compound & space group & system & measured & functional & atomic volume [Å3/atom] \\
\hline
monoclinic ordered Ge₀.₂₅Si₀.₇₅O₂ & No. 12 & +2% (100) biaxial strain & - & rigid-ion Morse (force field) & 8.8 \\
tetragonal LaNaTi₂O₆ & No. 123 & - & - & MACE-MPA-0 (machine-learned potential) & 12.0 \\
monoclinic ScGa₂AlN₄ & No. 6 & -2% [010] uniaxial strain & - & SevenNet-l3i5 (machine-learned potential) & 12.0 \\
zinc-blende InP & No. 216 & -1% [111] uniaxial strain & unstrained InP (F-43m): volume = 25.27 Å³/atom (diffraction) & PET-MAD-S 1.6+D3(BJ) (machine-learned potential) & 25.2 \\
monoclinic HfZrTi₂Si₈ & No. 8 & under 6 GPa pressure & - & PET-MAD-S 1.6 (machine-learned potential) & 14.6 \\
tetragonal CdAl₇ & No. 123 & - & - & PBEsol & 17.0 \\
SrSc2SnO6 & R32 & - & - & PBE & 13.3 \\
trigonal Ag₂ZnIn₂S₅ & No. 156 & +4.5% (0001) biaxial strain & - & PBE+D3(BJ) & 24.9 \\
trigonal W₂ReO₉ & No. 164 & - & - & LDA & 13.4 \\
CuPt-ordered InGaAs2 & R3m & at 1 GPa & - & LDA & 24.5 \\
Al8AsPSb6 & Amm2 & - & - & PET-OMat-S (machine-learned potential) & 28.0 \\
β-MoSi2 & P6222 & - & MoSi2 (I4/mmm): volume = 13.42 Å³/atom (diffraction) & PET-MAD-S 1.6 (machine-learned potential) & 13.2 \\